When PdTe2 (P-3m1) is measured, the formation enthalpy is -75.75 kJ/mol (298.15 K, solution calorimetry). Calculations on PdTe2 in P-3m1 with HSEsol yield a formation energy per atom of -0.4 eV per atom.

In the lab, Sn2BaS5 (orthorhombic) shows a band gap of 2.35 eV (single crystal, approximate value). Calculations on Sn2BaS5 in Pccn, #56 (structure from r2SCAN with the rVV10 vdW correction) with CAM-B3LYP yield a calculated bandgap of 5.1 eV.

Calculations on Heusler Pd2LiGe in Fm-3m, #225 with DFT (LDA) yield a mean atomic volume of 13 Å³/atom.

As measured, Ba3GeS5 (Pnma) has a volume of 27.49 Å³/atom (296 K, diffraction). Calculations on Ba3GeS5 in Pnma, #62 with DFT-PBE yield a mean atomic volume of 28 Å³/atom.

Calculations on H4B2O4 in P2_1/c, #14 with DFT-PBEsol yield a calculated bandgap of 4.6 eV.

Measurements on Ga4Mn (Im-3m) find a = 5.596 Å (cubic PtHg4 type, 300 K, powder X-ray diffraction). Calculations on Ga4Mn in Im-3m, #229 with DFT-HSE06 yield a cell length a of 5.658 Å.

Measurements on BiNaCs2Cl6 (Fm-3m) find a volume of 31.87 Å³/atom (298 K, diffraction). Calculations on elpasolite BiNaCs2Cl6 with DFT-r2SCAN yield a mean atomic volume of 32 Å³/atom.

As measured, Al2Ca3Si3O12 (Ia-3d) has a shear modulus of 107 GPa (grossular garnet), a Poisson's ratio of 0.237 (grossular garnet, 300 K, isotropic average from elastic moduli), a C11 of 321.7 GPa (grossular, garnet, single crystal, 298 K, 99 mol% grossular) and a C12 of 92.2 GPa (grossular garnet, single crystal, 300 K). With HSE06+D3, we obtain for grossular (Al2Ca3Si3O12) an isotropic shear modulus of 113 GPa, an effective isotropic Young modulus Y of 279 GPa, an isotropic Poisson's ratio of 0.237, an elastic stiffness c11 of 338 GPa, an elastic stiffness c12 of 96.0 GPa and an elastic stiffness c13 of 96.0 GPa.